PBE run on Ag4SnIn (space group R3), at 8 GPa finished: volume = 18.3 Å³ per atom
PBE run on wurtzite gallium monoarsenide finished: volume = 23.8 Å³ per atom [lab value: GaAs (F-43m): volume 22.59 Å³/atom (diffraction)]
PBEsol run on C7 Pb1 Si6 (space group R3m) finished: volume = 11.3 Å³ per atom
PBE run on ordered InTe0.5S0.5 (space group Ima2), at p = 1 GPa finished: volume = 29.4 Å³ per atom
GFN1-xTB (tight binding) run on Mo1 S1 Se3 W1 (space group P3m1), +1.5% biaxial strain parallel to (0001) finished: volume = 19.3 Å³ per atom
r²SCAN+rVV10 run on Al1 Li2 Pd1 (space group F-43m) finished: volume = 13.9 Å³ per atom [lab value: volume 13.72 Å³/atom (diffraction)]
LAK run on Ba2 Hf2 Se3 Te3 (space group P-6m2), at p = 2 GPa finished: volume = 32.1 Å³ per atom
PBE+D3(BJ) run on Al3 As2 B3 N4 (space group P3m1), at p = 1.5 GPa finished: volume = 12.1 Å³ per atom
r²SCAN+rVV10 run on BaSrZrSnO6 (space group F-43m) finished: volume = 14.0 Å³ per atom
PBE run on PtNiGeSi (space group P21/m) finished: volume = 14.6 Å³ per atom
LDA run on zirconium(IV) molybdate (space group P-3m1) finished: volume = 15.1 Å³ per atom [lab value: ZrMo2O8 (C2/c): volume 13.00 Å³/atom (diffraction)]
r2SCAN run on ordered Hf0.25Zr0.75Se2 (space group P-4m2) finished: volume = 24.0 Å³ per atom
r²SCAN+rVV10 run on K2 Nb1 O6 Ta1 (space group Fm-3m) finished: volume = 12.6 Å³ per atom
rev-vdW-DF2 run on Mo1 Re1 S2 Se2 (space group R3m) finished: volume = 19.2 Å³ per atom
rev-vdW-DF2 run on Ge1 O8 Zn7 (space group Cm) finished: volume = 10.8 Å³ per atom
PBE run on FeSi-type ruthenium monosilicide finished: volume = 13.3 Å³ per atom
PBE run on Al2 Sn1 Zr1 (space group Pmm2), uniaxial [100] strain of +2% finished: volume = 20.4 Å³ per atom
PBE run on ditantalum pentoxide (space group Cmmm), +4.5% biaxial strain parallel to (001) finished: volume = 15.4 Å³ per atom [lab value: unstrained Ta2O5 (Pmmm): volume 12.73 Å³/atom (diffraction)]
PET-MAD-S 1.6 (machine-learned potential) run on Rb2Pd3S4 (space group Fddd) finished: volume = 25.0 Å³ per atom
LAK run on wurtzite MgSe (space group P63mc) finished: volume = 26.6 Å³ per atom
LDA run on 3R-molybdenum(IV) telluride (space group R3m) finished: volume = 24.2 Å³ per atom [lab value: MoTe2 (P63/mmc): volume 24.96 Å³/atom (diffraction)]
EAM (force field) run on TiW3 (space group R-3m) finished: volume = 16.3 Å³ per atom
PBE run on Se5 Te1 Zn6 (space group P3m1) finished: volume = 24.5 Å³ per atom
PBE run on calcium difluoride (space group Pnnm) finished: volume = 16.5 Å³ per atom [lab value: CaF2 (Fm-3m): volume 13.59 Å³/atom (diffraction)]